Calculated properties

At the rVV10 level, monoclinic C7H4I2Se (P21/m, no. 11) (at the lattice parameters of C7H4Br2Se) shows a computed min. direct gap of 0.582 eV.
According to HSE06, FeSi2 (Cmce) (+3% biaxial strain in the (100) plane, other dimensions held) has a computed min. direct gap of 1.627 eV, a directional harmonic mean hole mass ⟨1/mh*⟩⁻¹ of 0.262 m0, an E_strained − E_unstrained of 34.13 meV per atom and a ⟨σ∥⟩ (tension positive) of 14.06 GPa. Experimentally, FeSi2 (β, Cmce) has a smallest direct gap of 0.87 eV (single crystal, 300 K, p-type, from fit to temperature dependence, optical absorption). Experimentally, unstrained FeSi2 (Cmce) has a hole mass of 0.9 m_e (multi-band fit to Udono's measured conductivity).